Computed values

HgZrN2 (R-3m)
functional: MACE-MPA-0 (machine-learned potential)
remark: without LO-TO splitting
highest optical phonon frequency at Γ: 527 cm-1

Ge2Ga2Se5 (P-3m1, #164)
functional: DFT-PBE
density of states within about 0.2 eV of the Fermi energy: 0.174 states/eV per atom

ZrSi2O6 (C2, #5)
functional: DFT-PBEsol
average volume per atom: 16 Å3/atom

CsCl-type IrGa, in the IrAl lattice
functional: DFT-PBE
remark: without LO-TO splitting
highest optical phonon frequency at Γ: 188 cm-1

Sn3SeTe2 (P-3m1, #164), at 4 GPa
functional: DFT-PBE
remark: without LO-TO splitting
highest optical phonon frequency at Γ: 152 cm-1

chalcopyrite CuGaSe2 (I-42d), +1.5% biaxial strain in the (001) plane, other dimensions held
functional: DFT-PBE
strain-induced change in total energy: 4.000 meV/atom
avg. in-plane stress (+ = tension): 1.836 GPa

Hf3W3Zn4 (Amm2, #38)
functional: PET-OMAD-S (machine-learned potential)
remark: without LO-TO splitting
highest optical phonon frequency at Γ: 316 cm-1

4H-zinc monosulfide (P63mc, #186), +1.6% (10-10) biaxial strain
functional: HSE06@PBE
calculated smallest direct gap: 3.253 eV
observed: unstrained ZnS (4H, P63mc): band gap 3.85 eV

cubic double perovskite barium yttrium niobate, +1.5% (110) biaxial strain
functional: DFT-PBE
remark: without LO-TO splitting
highest optical phonon frequency at Γ: 758 cm-1
observed: unstrained Ba2YNbO6 (Fm-3m): highest zone-centre phonon 806 cm⁻¹ (powder, Raman)

ordered In0.25Ga0.5Al0.25P (Cm, #8)
functional: GFN1-xTB (tight binding)
average volume per atom: 23 Å3/atom

sinoite (disilicon dinitride oxide), uniaxial strain ε = +2.4% along [010]
functional: PBE0@PBE
calculated band gap: 7.1 eV

GeSi2O6 (C222), +1.5% biaxial strain in the (001) plane
functional: HSE06@PBE
calculated smallest direct gap: 6.609 eV

La2SSe2 (P-6m2, #187), +2.4% (10-10) biaxial strain
functional: HSE06@PBE
calculated smallest direct gap: 2.427 eV

WMoO6 (Cmmm), at 15 GPa
functional: DFT-r2SCAN
calculated band gap: 0.6 eV

ordered Mg2Hf0.5Ti0.5S4 (P2221, #17)
functional: DFT-r2SCAN
volumetric mass density: 3.310 g/cm3
mean NN distance: 2.442 Å
lattice parameter a: 7.465 Å
unit-cell parameter b: 7.469 Å
lattice parameter c: 10.44 Å
average S-site bond length (4 nearest neighbors): 2.518 Å

InAlTe3 (Cm, #8)
functional: PBE+D3(BJ)
lattice parameter a: 7.150 Å
unit-cell parameter b: 4.099 Å
lattice parameter c: 9.834 Å
volumetric mass density: 6.045 g/cm3
mean NN distance: 2.768 Å
∠(a, c) of the conventional cell: 90.22 °

TiMo (Cmme, #67)
functional: DFT-PBEsol
density of states within about 0.2 eV of the Fermi energy: 1.360 states/eV per atom

Sc2In3AlN6 (Fmmm), Fmmm order with 67% unlike pairs
functional: PET-MAD-S 1.6 (machine-learned potential)
average volume per atom: 12 Å3/atom

niobium(IV) oxide (C2/m, #12), +1.5% (001) biaxial strain
functional: DFT-PBE
strain-induced change in total energy: 6.596 meV/atom
avg. in-plane stress (+ = tension): 5.399 GPa

ordered PbGe0.5Si0.5O4 (Cmm2, #35), +0.5% (010) biaxial strain
functional: PET-MAD-S 1.6 (machine-learned potential)
strain-induced change in total energy: 0.819 meV/atom
avg. in-plane stress (+ = tension): 2.419 GPa

CdBe4Se5 (I-4m2)
functional: DFT-PBEsol
calculated band gap: 2.2 eV

GeBi2Sb2Se7 (P3m1, #156), shear strain of +1.5% between the [1-100] and [0001] directions
functional: PBE0@PBE
remark: doubtful: the step to a band edge, which was taken from another method's bands, may not hold here
calculated band gap: 0.7 eV

YAlInN3 (P3m1, #156)
functional: MACE-MPA-0 (machine-learned potential)
formation energy: -0.7 eV per atom

Li2AgCl3 (Immm, #71), +2.4% (100) biaxial strain
functional: DFT-PBEsol
remark: without LO-TO splitting
highest optical phonon frequency at Γ: 276 cm-1